Computed values

PBE predicts that trigonal CaCd2Sb2 [#164] has a mass per unit volume of 5.721 g cm⁻³, a mean nearest-neighbor separation of 2.983 Å, an a-axis length of 4.723 Å, a lattice constant c of 7.639 Å and a mean Sb-site bond distance (CN = 7) of 3.079 Å. Measurements on it find a = 4.649, c = 7.597 Å (diffraction).
PET-OMat-S (machine-learned potential) predicts that trigonal AlInN2 [#156] (+4.5% biaxial strain in the (0001) plane) has a V/N of 14.1 Å³ per atom.
PBE gives cubic F6NiZr [#225] an arithmetic mean of the Voigt and Reuss shear moduli of 34.78 GPa, an E_VRH of 91.52 GPa, an elastic tensor component C11 of 191.9 GPa, an elastic tensor component C12 of 28.32 GPa, an elastic tensor component C44 of 17.94 GPa and a max. atomic spin moment ms of 1.696 Bohr magnetons.
LDA gives orthorhombic AgMo [#65] (+2% uniaxial strain along [001]) a V/N of 15.6 Å³ per atom.
PBEsol gives rhombohedral potassium hexafluorobromate(V) [#148] a V/N of 15.1 Å³ per atom.
LDA predicts that monoclinic MoSe4Ti [#10] (remark: doubtful: it includes the strain energy of another functional's geometry) has a formation energy per atom of -0.75 eV atom⁻¹.
PBEsol gives orthorhombic IrSn4 [#68] (+1.5% biaxial strain in the (001) plane, other dimensions held) a N(E) within ~0.2 eV of EF of 0.435 states/eV per atom and an avg. in-plane stress (+ = tension) of 2.488 GPa.
PBE predicts that M'-YTaO4 [P2/c] (-1% biaxial strain in the (010) plane) has a maximum first-shell Y–neighbour separation r_max of 2.608 Å and a strain perpendicular to the (010) plane of 1.067 %.
HSE06@PBE gives tetragonal In2S2Te [#109] a calculated minimum vertical band gap of 2.406 eV.
PBE+rVV10L predicts that CuZr [Pm-3m] (-0.5% uniaxial strain along [110]) has a N(E) within ~0.2 eV of EF of 1.357 states/eV per atom and a mean Fermi speed of 2.982 10⁵ m/s.
PBEsol predicts that PdNi3Ge4 [Pm] (-3% uniaxial strain along [100]) has an a-axis length of 5.262 Å, a b-axis lattice constant of 3.539 Å, a lattice constant c of 5.900 Å, a mass per unit volume of 8.658 g cm⁻³, a mean nearest-neighbor separation of 2.357 Å and a shortest Ge–neighbor distance in the first coordination shell of 2.293 Å.
LDA gives monoclinic GeSi11 [#8] (-0.8% biaxial strain in the (001) plane) a calculated energy gap of 0.25 eV.